| compound | space group | case | observed | theory | remark | atomic volume [Å³/atom] |
|---|---|---|---|---|---|---|
| rhombohedral YZrFeAl3 | No. 160 | - | - | HSE06 | doubtful | 18.6 |
| GaTe | R-3m | - | GaTe (C2/m): volume 29.94 Å³/atom (diffraction) | rVV10 | - | 31.7 |
| Sr3Sc2O5S | P4/mmm | +1.5% biaxial strain in the (001) plane | - | AM05 | - | 16.3 |
| tetragonal Ag2CoSnS4 | No. 121 | biaxially strained by -0.8% in the (100) plane | - | HISS | - | 22.8 |
| Na3As | P63/mmc | - | volume 25.17 Å³/atom (diffraction) | LDA | - | 23.3 |
| trigonal HgZn3SeTe3 | No. 156 | - | - | r2SCAN | - | 28.7 |
| orthorhombic Ni5Sb | No. 65 | - | - | PET-OMat-S (machine-learned potential) | - | 12.1 |
| rhombohedral IrNiSn4 | No. 166 | - | - | PET-OMat-S (machine-learned potential) | - | 21.5 |
| triclinic TaRuNiCu | No. 2 | - | - | PBEsol | - | 13.0 |
| In4As3N | Pm-3m | - | - | HISS | - | 20.1 |
| monoclinic InGaAl2P2Sb2 | No. 3 | biaxially strained by +1.2% in the (001) plane | - | PBEsol | - | 25.9 |
| monoclinic Pt3TeS5 | No. 8 | -1.5% uniaxial deformation along [010] | - | HSE06+D3(BJ) | - | 18.3 |
| monoclinic CaO4 | No. 10 | - | - | r²SCAN+D3(BJ) | - | 12.5 |
| Mg2Mn2Ti | I4/mmm | - | - | PBEsol | doubtful | 15.7 |
| NiPdAgIn | Pmmm | - | - | PBEsol | - | 15.2 |
| monoclinic B2Al2PSb2As | No. 5 | - | - | PBEsol | - | 19.6 |